First-principles data

formula & symmetry & system & method & remark & result & measured \\
\hline
Sb$_8$Te$_9$ & R$\bar{3}$m, No. 166 & +2% uniaxial strain along [11-20] & revPBE+D3(BJ) & - & atomic volume 30.9 Å3/atom & unstrained Sb8Te9 (R-3m): volume 31.85 Å³/atom (293 K, diffraction) \\
InBi & P4/mmm, No. 123 & - & PBEsol & - & atomic volume 28.6 Å3/atom & InBi (P4/nmm): volume 29.88 Å³/atom (diffraction) \\
Ti$_3$InN & Pm$\bar{3}$m, No. 221 & +2.25% uniaxial strain along [110], other dimensions held & PBEsol & - & softest optical mode frequency at q = 0 (negative if unstable) 156.3 cm-1 & - \\
CoNi$_3$Ge$_2$Si$_2$ & Pmm2, No. 25 & - & PET-OMat-S (machine-learned potential) & doubtful & softest optical mode frequency at q = 0 (negative if unstable) 56.52 cm-1 & - \\